First-principles data

At the r²SCAN level, omeiite (OsAs2) (space group Pnnm, no. 58) shows a theoretical electronic band gap of 0.81 eV. When it is measured, the band gap is 0.9 eV (C18). At the r²SCAN level, a nanosheet of niobium diselenide (NbSe2) (uniaxially strained by +2% along a shortest lattice vector) shows a theoretical electronic band gap of 0.00 eV. At the PBEsol level, a nanosheet of Bi5SbSeTe8 (uniaxially strained by +1.5% along a shortest lattice vector) shows a theoretical electronic band gap of 0.68 eV. According to PBEsol, Y2GeSiO7 (space group Pm, no. 6) has a theoretical electronic band gap of 4.07 eV. At the PBEsol level, cubic BTO (remark: doubtful) shows a theoretical electronic band gap of 1.79 eV. Experimentally, it has a band gap of 3.41 eV (thermal gap from high-temperature equilibrium conductivity (above 600 C), conductivity minimum vs PO2). According to optB88-vdW, BiCuOTe (space group P4/nmm, no. 129) ((100) biaxial strain, ε = +1%) has a theoretical electronic band gap of 0.00 eV. Measurements on unstrained BiCuOTe (P4/nmm) find a band gap of 0.4 eV (optical measurement). According to PBE+D3(BJ), InGaAsP (space group Pmn21) has a theoretical electronic band gap of 0.54 eV. According to PBEsol+U, lithium zinc niobate (LiZnNbO4) (space group P4322, no. 95) (with the lattice vectors of LiMnNbO4) has a theoretical electronic band gap of 3.96 eV. At the PBEsol level, Al2Sc3N5 (space group R-3m, no. 166) ((0001) biaxial strain, ε = -4.5%) shows a theoretical electronic band gap of 0.15 eV. According to PBE, SiGe (space group P3m1) has a theoretical electronic band gap of 0.34 eV. In the lab, Si0.5Ge0.5 (alloy, amorphous) shows an optical gap of 1.43 eV (film, hydrogenated a-Si,Ge:H, about 50 at.% Ge, magnetron sputtered, Tauc plot). According to HSE06, indium nitride (InN) (space group Fm-3m, no. 225) (with the lattice vectors of YN) has a theoretical electronic band gap of 0.00 eV. Measurements on unstrained InN (P63mc) find a band gap of 0.67 eV (direct). At the SCAN level, HgPb2Se3 (space group P-3m1, no. 164) shows a theoretical electronic band gap of 0.00 eV.